Computed values

Measurements on Nb3Ga (Pm-3n) find a volume of 17.21 Å³/atom (diffraction). A15 Nb₃Ga (compare: mixture) was studied in DFT-LDA, where its V0 (LDA) equals 16.41 Å^3/atom and its E_form calculated within the LDA equals -0.209 eV per atom. Within derived from HSE06, and from the study of a defect (r²SCAN+rVV10, against HSE06's band edges), the B_Si defect in SiSeS (space group No. 14) is found to have a ΔE between dopant acceptor level EA and nearest band edge of 1.02 eV.